First-principles data

compound; symmetry; system; method; remark; result; experimental value
TiSiC2; R3m, No. 160; R3m ordering, 38% unlike pairs; DFT-PBEsol; -; calculated band gap 1.01 eV; -
CH4; I-43m, No. 217; -; DFT (LDA); -; "onset of strong absorption (10 per μm) 8.137 eV; reflectance at 589 nm 4.904 %; refractive index at 589 nm 1.569; extinction coefficient at 589 nm 0.000; refractive index at 193 nm 1.764; extinction coefficient at 193 nm 0.000"; -
Hf3TiCr2Si4; Amm2; +2% uniaxial strain along [100]; DFT-r2SCAN; -; "density of states within about 0.2 eV of the Fermi level 0.496 states/eV per atom; energy relative to the unstrained cell 3.793 meV/atom; uniaxial stress, positive in tension 3.952 GPa"; -
PbInAlF6; P312; -; DFT-PBEsol; -; lowest optical phonon at the zone centre (negative if imaginary) -68.41 cm⁻¹; -
corundum-type Mg4Ta2O9; -; P-3c1 ordering, 50% unlike pairs; DFT-PBEsol; -; energy of formation -2.93 eV per atom; -
TiMnFePt; Pmmm; -2.4% uniaxial strain along [001]; DFT-r2SCAN; doubtful; net moment 1.23 μB per atom; -
MgZrAg; P4/nmm, No. 129; -; DFT-HSE06; -; energy of formation -0.15 eV per atom; -
In2AsSb; Pmc2_1, No. 26; -; HSE12s; -; calculated band gap 0.20 eV; InAs0.50Sb0.50 (alloy, zinc blende, F-43m): band gap 0.11 eV (film, 5 K, magneto-infrared transmission)
TaRhCoZn; F-43m, No. 216; ε_biax = +2.4% in the (110) plane; PBEsol+DMFT; -; "largest lasting moment of a d shell in the paramagnet 0.441 μB; largest instantaneous moment of a d shell 1.465 μB; mass enhancement of the quasiparticles 1.498"; -
Co3Au2AgPb2; Amm2; -; DFT-PBEsol; -; "density of states within about 0.2 eV of the Fermi level 0.981 states/eV per atom; spin polarisation near the Fermi level -63.84 %; largest spin moment on one atom 1.744 μB"; -
WVSiGe3; C2, No. 5; -; PET-OMat-S (machine-learned potential); -; energy of formation -0.07 eV per atom; -
Ge2N2O; Cmc2_1, No. 36; -; DFT-r2SCAN; -; hole mass (harmonic mean over directions) 1.397 m_e; -